{"formula": "Rb2GeBr2I2", "sg": "I4/mmm, #139", "xc": "hybrid DFT (HSE06)", "unit cell dimension a [Å]": 5.524, "c [Å]": 18.51, "ρ_calc [g/cm³]": 3.864, "average nearest-neighbor distance [Å]": 3.107, "separation of the closest pair of atoms [Å]": 2.762}
{"formula": "HfZr3C2", "sg": "P-3m1", "case": "P substituting for C (next to 6 Zr), 1 in 12", "xc": "DFT (r2SCAN)", "unit cell dimension a [Å]": 6.683, "c [Å]": 5.417, "average distance from the dopant site to its 6 nearest neighbors [Å]": 2.488, "relative change in volume per atom [%]": 1.657}
{"formula": "Ruddlesden-Popper Sr2TiO4", "sg": "I4/mmm", "case": "Gd substituting for Sr, 1 in 10", "xc": "DFT-PBEsol", "unit cell dimension a [Å]": 3.875, "c [Å]": 12.40, "average distance from the dopant site to its 9 nearest neighbors [Å]": 2.544, "relative change in volume per atom [%]": -0.553}
{"formula": "Ta2AlC MAX phase", "sg": "P63/mmc", "case": "Ir substituting for Ta, 1 in 16", "xc": "DFT (r2SCAN)", "unit cell dimension a [Å]": 3.080, "c [Å]": 13.82, "average distance from the dopant site to its 3 nearest neighbors [Å]": 2.288, "relative change in volume per atom [%]": -0.671}
{"formula": "In3Ga2Sn2", "sg": "C2/m", "xc": "DFT-PBEsol", "unit cell dimension a [Å]": 10.19, "cell parameter along the b axis [Å]": 5.100, "c [Å]": 6.405, "ρ_calc [g/cm³]": 7.208, "average nearest-neighbor distance [Å]": 2.909, "conventional unit cell angle β [deg]": 92.87}
{"formula": "L21 YCu2In", "xc": "DFT (r2SCAN)", "unit cell dimension a [Å]": 6.595, "ρ_calc [g/cm³]": 7.661, "average nearest-neighbor distance [Å]": 2.856, "separation of the closest pair of atoms [Å]": 2.856, "expt.": "a = 6.601 Å (diffraction)"}
{"formula": "Zn2SnSiP4", "sg": "I-4, #82", "xc": "DFT (r2SCAN)", "unit cell dimension a [Å]": 5.511, "c [Å]": 10.90}
{"formula": "VCr2", "sg": "Cmcm, #63", "xc": "DFT (r2SCAN)", "unit cell dimension a [Å]": 2.866, "cell parameter along the b axis [Å]": 12.23, "c [Å]": 4.041, "ρ_calc [g/cm³]": 7.262, "average nearest-neighbor distance [Å]": 2.437, "separation of the closest pair of atoms [Å]": 2.416}
{"formula": "ringwoodite (magnesium orthosilicate)", "case": "As_Si, 1 in every 8 substituted", "xc": "DFT (r2SCAN)", "unit cell dimension a [Å]": 8.108, "average distance from the dopant site to its 4 nearest neighbors [Å]": 1.858, "relative change in volume per atom [%]": 1.753}
{"formula": "Fe3Co5Ni2", "sg": "Cm, #8", "case": "Mn_Fe (site 1 of 3), 1 in every 9 substituted", "xc": "DFT-PBEsol", "remark": "doubtful", "unit cell dimension a [Å]": 15.16, "cell parameter along the b axis [Å]": 2.454, "c [Å]": 5.864, "average distance from the dopant site to its 12 nearest neighbors [Å]": 2.456, "relative change in volume per atom [%]": -0.689}
{"formula": "Pb3SSeTe", "sg": "P3m1, #156", "xc": "DFT (r2SCAN)", "unit cell dimension a [Å]": 4.404, "c [Å]": 21.55}
{"formula": "Fe7Co", "sg": "P-6m2, #187", "xc": "DFT (r2SCAN)", "unit cell dimension a [Å]": 2.433, "c [Å]": 15.41}
{"formula": "VNi12Sb3", "sg": "P4/mmm, #123", "case": "Al_Ni (site 5 of 5), 4.17% Al doping", "xc": "DFT (r2SCAN)", "unit cell dimension a [Å]": 3.654, "c [Å]": 14.77, "average distance from the dopant site to its 12 nearest neighbors [Å]": 2.633, "relative change in volume per atom [%]": 1.343}
{"formula": "CsAg3Se2", "sg": "C2/m, #12", "case": "Cd_Ag (next to 6 Ag and 3 Se), 1 in every 18 substituted", "xc": "DFT (r2SCAN)", "unit cell dimension a [Å]": 16.73, "cell parameter along the b axis [Å]": 4.406, "c [Å]": 9.351, "average distance from the dopant site to its 9 nearest neighbors [Å]": 2.937, "relative change in volume per atom [%]": 0.622}
{"formula": "L12 VPd3", "xc": "DFT (r2SCAN)", "unit cell dimension a [Å]": 3.876, "ρ_calc [g/cm³]": 10.56, "average nearest-neighbor distance [Å]": 2.741, "separation of the closest pair of atoms [Å]": 2.741}
{"formula": "RhAgF6", "sg": "R-3, #148", "xc": "DFT (r2SCAN)", "unit cell dimension a [Å]": 5.042, "c [Å]": 14.52}
{"formula": "RaSr2F6", "sg": "I4/mmm, #139", "xc": "DFT (r2SCAN)", "unit cell dimension a [Å]": 4.207, "c [Å]": 18.22}
{"formula": "MnCr2WO8", "sg": "Cmmm, #65", "xc": "DFT (r2SCAN)", "unit cell dimension a [Å]": 6.367, "cell parameter along the b axis [Å]": 6.468, "c [Å]": 5.918, "ρ_calc [g/cm³]": 6.415, "average nearest-neighbor distance [Å]": 1.918, "mean Cr–neighbor distance (6 nearest neighbors) [Å]": 1.962}
{"formula": "In2Al2BAs5", "sg": "R3m, #160", "case": "Hf_In (site 2 of 2), 1 in every 8 substituted", "xc": "DFT (r2SCAN)", "unit cell dimension a [Å]": 4.017, "c [Å]": 50.03, "average distance from the dopant site to its 4 nearest neighbors [Å]": 2.559, "relative change in volume per atom [%]": -0.022}
{"formula": "LaNi2Ga", "sg": "R-3m", "xc": "DFT (r2SCAN)", "unit cell dimension a [Å]": 4.170, "c [Å]": 14.51}
{"formula": "Nb2W2S5Te3", "sg": "Cm", "case": "Cl substituting for S (site 2 of 5), 1 in 10", "xc": "r2SCAN+D3(BJ)", "unit cell dimension a [Å]": 26.39, "cell parameter along the b axis [Å]": 3.372, "c [Å]": 5.791, "average distance from the dopant site to its 3 nearest neighbors [Å]": 2.459, "relative change in volume per atom [%]": -1.248}
{"formula": "CaMoO4 (calcium molybdate)", "sg": "C2/m, #12", "case": "Na_Ca (site 1 of 2), 1 in every 4 substituted", "xc": "DFT-PBEsol", "unit cell dimension a [Å]": 10.71, "cell parameter along the b axis [Å]": 10.33, "c [Å]": 7.448, "average distance from the dopant site to its 6 nearest neighbors [Å]": 2.417, "relative change in volume per atom [%]": 0.748}
{"formula": "RbLiMoO4", "sg": "Cc", "case": "Na substituting for Li, 1 in 4", "xc": "hybrid DFT (HSE06)", "unit cell dimension a [Å]": 9.947, "cell parameter along the b axis [Å]": 5.775, "c [Å]": 10.19, "average distance from the dopant site to its 4 nearest neighbors [Å]": 2.210, "relative change in volume per atom [%]": 3.130}
{"formula": "Ta3Au2", "sg": "I4/mmm, #139", "xc": "DFT (r2SCAN)", "unit cell dimension a [Å]": 3.380, "c [Å]": 15.36}